Computed values

Calculations on Na5Cu3Au2O10 (sodium copper gold oxide) [#12] with r²SCAN+rVV10 yield a volume per atom of 12.0 Å3/atom.
Calculations on Ba2EuI5Br [P1] with DFT (PBE) yield a volume per atom of 55.0 Å3/atom.
With r²SCAN+rVV10, we obtain for PdCl3 (palladium chloride) [#167] a volume per atom of 20.9 Å3/atom.
With r2SCAN meta-GGA, we obtain for AgIO3 [#87] a volume per atom of 17.8 Å3/atom. As measured, AgIO3 (Pca21) has a volume of 15.94 Å³/atom (diffraction).